Formula	Space group	Case	Method	Remark	Computed smallest valence-to-conduction band gap at the same k-point [eV]	expt.
HgZnI4	-	sheet	DFT-PBEsol	doubtful	1.193	-
LiSr₃SbO₆	R-3c, #167	-	PBE0@PBE	-	5.893	-
SiO₂ (silica)	P1, #1	-	DFT-r2SCAN	-	6.393	SiO2 (P42/mnm): optical gap = 8.75 eV (single crystal, 290 K, optical absorption threshold)
4H-silicon carbide	P6₃mc, #186	(0001) biaxial strain, ε∥ = +3%, ε⊥ = 0	GFN1-xTB (tight binding)	-	3.122	unstrained SiC (3C, F-43m): smallest direct gap = 6.0 eV (298 K)
Pb₆SSe₄Te	P-6m2, #187	-	HSE03	-	1.203	-
In₆P₂AsSb₃	Pmm2, #25	-	PBE0	-	1.124	-
ordered ZrSe₁.₅S₀.₅	-	two-dimensional structure, isotropic in-plane strain of +3%	LDA (VWN)	-	0.775	-
Ag2CO3	P21/m	+1.5% biaxial strain in the (100) plane	HSE06@PBE	-	2.580	-
ordered Cd₀.₅Zn₀.₅S	P3m1, #156	under uniaxial strain of -3.6% in the [0001] direction	DFT-PBE	-	1.445	-
CdZnSSe	P3m1	-2.4% biaxial strain in the (0001) plane	HSE06@PBE	-	1.988	Cd0.5Zn0.5S0.5Se0.5 (wurtzite, P63mc): band gap = 2.43 eV (film, 300 K, optical transmission)
perovskite potassium magnesium fluoride	Pm-3m, #221	-	GW (G0W0@PBE)	-	11.68	-
GaAlO3	Pmn21	+0.5% biaxial strain in the (001) plane	HSE06@PBE	-	4.323	GaAlO3 (alloy, R-3c): band gap = 6.45 eV (film, XPS energy-loss onset)